CuPt-ordered In2AsSb (R3m), (11-20) surface, 6.8 Å film by HSE06 hybrid DFT → conduction band minimum below the vacuum level 4.22 eV
MoSTe, sheet by HSE06@PBE (remark: doubtful) → conduction band minimum below the vacuum level 3.04 eV
Al₄As₂PSb (No. 8) by WC (remark: doubtful: it includes the strain energy of another functional's geometry) → ΔE_f -0.38 eV/atom
SrCaF4 (P4/mmm), (101) surface, 12.9 Å film by PBE0@PBE → conduction band minimum below the vacuum level 0.73 eV
villiaumite (NaF) by vdW-DF-cx → Hill-averaged shear modulus G_H 29.83 GPa, Hill Young's modulus E_H 72.09 GPa, elastic tensor component C11 90.52 GPa, elastic tensor component C12 16.49 GPa, elastic tensor component C44 25.82 GPa, ν_VRH 0.208; vs expt.: shear modulus = 31.4 GPa, Young's modulus = 77 GPa (cubic, polycrystal, 293 K), C11 = 97 GPa (cubic, single crystal, 298 K), C12 = 24 GPa (single crystal, 298 K, adiabatic), C44 = 28 GPa (300 K), Poisson's ratio = 0.234 (298.15 K)
CrSiTe3 (R-3), sheet, 2 layers by r²SCAN+rVV10 → ionization potential (IP) 5.23 eV
demicheleite-(I) (BiSI) (No. 62), (010) face, 6.2 Å film by DFT (PBEsol) → conduction band minimum below the vacuum level 4.12 eV; vs expt.: BiSI (Pnma): electron affinity = 4.3 eV (film, nanostructure, UPS ionisation energy minus optical gap)
WP (No. 187), (11-20) face, 9.6 Å film by DFT (PBEsol) → mean density of states in a window of roughly ±0.2 eV centred on E_F 0.723 states/eV per atom